First-principles data

formula & space group & case & method & remark & result & experimental value \\
\hline
ordered Cu$_{3}$Sn$_{0.5}$Ge$_{0.5}$ & P4/mmm & - & HISS & - & density of states N(E) averaged over approximately E$_{F}$ ± 0.2 eV 0.210 states/eV per atom & - \\
ZrPd$_{2}$Si$_{3}$ & I4/mmm & - & SevenNet-l3i5 (machine-learned potential) & - & cell volume per atom 16.6 Å³/atom & - \\
BaIr & Cmcm & - & DFT-PBEsol & - & cell volume per atom 30.1 Å³/atom & - \\
Ru$_{4}$CoAu$_{4}$ & I4/mmm & under biaxial strain of -1.2% in the (100) plane & hybrid DFT (HSE06) & - & theoretical bandgap 0.00 eV & - \\
Ga4AlSb5 & Cm & +0.8% biaxial strain in the (11-20) plane & DFT (r2SCAN) & - & strain-induced change in total energy 1.253 meV/atom; average in-plane stress (tensile positive) 0.922 GPa & - \\
ZrTiVSe$_{6}$ & Cm & - & r2SCAN+D3(BJ) & - & cell volume per atom 23.2 Å³/atom & - \\
elpasolite Cs$_{2}$NaYBr$_{6}$ & - & under biaxial strain of -0.8% in the (001) plane & DFT-PBEsol & without LO-TO splitting & highest phonon wavenumber at q = 0 (without LO–TO splitting) 207 1/cm & - \\
AuAlS$_{2}$ & P4$_{2}$/m & - & PET-MAD-S 1.6 (machine-learned potential) & without LO-TO splitting & highest phonon wavenumber at q = 0 (without LO–TO splitting) 509 1/cm & - \\
PtPd2Au & P4/mmm & +2% biaxial strain in the (001) plane & EAM (force field) & - & strain-induced change in total energy 5.813 meV/atom; average in-plane stress (tensile positive) 2.890 GPa & - \\
epsilon-indium monoselenide & - & - & HSE12s & - & theoretical bandgap 1.27 eV & band gap 1.31 eV (4 K, near-band-edge photoluminescence peak) \\
Cr$_{3}$Rh$_{7}$ & C2/m & - & DFT (r2SCAN) & not the ground state & theoretical density 10.69 g/cm3; mean nearest-neighbour distance 2.630 Å; lattice constant a 13.71 Å; lattice constant b 3.802 Å; unit-cell edge length c 5.347 Å; conventional unit-cell parameter β 102.5 deg & - \\
Na$_{2}$PdS$_{2}$ & Cmc2$_{1}$ & - & DFT-PBEsol & - & ΔH$_{f}$ -0.86 eV/atom & - \\
Cs$_{3}$Ag$_{2}$I & P4/mmm & uniaxially strained by +1.5% along [100] & r2SCAN+rVV10 & - & theoretical lowest direct band-gap energy E$_{dir}$ 1.259 eV & - \\
AlPO$_{2}$Se$_{2}$ & P1 & - & MS-PBEl & - & ΔH$_{f}$ -1.42 eV/atom & - \\
TlAuS$_{2}$ & Cmcm & in the KAuS$_{2}$ lattice & PBE0 & - & theoretical bandgap 2.13 eV & - \\
Y$_{2}$WO$_{6}$ (yttrium oxytungstate) & C2/m & - & DFT-PBEsol & - & theoretical bandgap 2.14 eV & - \\
VPd$_{3}$ & P6$_{3}$/mmc & - & DFT (r2SCAN) & - & cell volume per atom 14.5 Å³/atom & VPd3 (I4/mmm): volume 14.34 Å³/atom (diffraction) \\
Ti$_{5}$Cu$_{3}$Ru$_{2}$ & P3m1 & - & PET-OMat-S (machine-learned potential) & - & ΔH$_{f}$ 0.06 eV/atom & - \\
Rb$_{2}$HgSe$_{2}$ & C2/m & in the Cs$_{2}$HgSe$_{2}$ lattice & r2SCAN+D4 & doubtful: a control may not isolate what it is meant to, or may not be quite as described & effective mass of electrons 0.38 mₑ & - \\
NbMoC$_{2}$ & P$\bar{6}$ & - & PET-OMat-S (machine-learned potential) & - & cell volume per atom 11.1 Å³/atom & - \\
VCu3 & P63/mmc & - & PET-OMat-S (machine-learned potential) & not the ground state & ΔH$_{f}$ 0.20 eV/atom & - \\
TiHf2NbO8 & C222 & - & hybrid DFT (HSE06) & - & magnetic moment 0.08 μ_B/atom & - \\
Nb$_{3}$Ru$_{4}$Zn & R$\bar{3}$m & - & DFT-PBEsol & - & elastic modulus C$_{33}$ 387.4 GPa; elastic modulus C$_{44}$ 89.68 GPa; Poisson's ratio from the Hill-averaged bulk and shear moduli 0.331; longitudinal wave velocity of the polycrystalline aggregate 6.002 km/s; transverse wave speed c$_{T}$ in a polycrystalline solid 3.018 km/s; Debye temperature Θ$_{D}$ from the average sound velocity 409.8 K & - \\
Y2Sn & P4/nmm & - & DFT (r2SCAN) & - & cell volume per atom 29.2 Å³/atom & - \\
Al$_{2}$Ga$_{2}$S$_{5}$Se & C2 & under biaxial strain of +0.75% in the (001) plane & hybrid DFT (HSE06) & - & cell volume per atom 18.3 Å³/atom & - \\
W2Te & C2/m & - & DFT (LDA) & - & density of states N(E) averaged over approximately E$_{F}$ ± 0.4 eV 0.569 states/eV per atom & - \\
SiHI3 & P63 & at 2 GPa & GLLB-SC & - & theoretical bandgap 5.05 eV & - \\
ilmenite-type zinc metasilicate & R$\bar{3}$ & under biaxial strain of -1% in the (10$\bar{1}$0) plane & DFT-PBEsol & - & strain-induced change in total energy 2.365 meV/atom; average in-plane stress (tensile positive) -3.917 GPa & - \\
monoclinic Ba$_{2}$BiTaO$_{6}$ & - & - & DFT-PBEsol & - & total energy with respect to the Fm$\bar{3}$m structure -25.48 meV/atom & - \\
RbMg$_{3}$CdP$_{3}$ & Pmm2 & - & DFT (r2SCAN) & without LO-TO splitting & highest phonon wavenumber at q = 0 (without LO–TO splitting) 363 1/cm & - \\
rutile niobium dioxide & - & - & PET-OMAD-S (machine-learned potential) & - & cell volume per atom 11.7 Å³/atom & NbO2 (I41/a): volume 11.72 Å³/atom (diffraction) \\
CrFePt2 & C2/m & - & PET-OMat-S (machine-learned potential) & - & bulk modulus B 238 GPa & - \\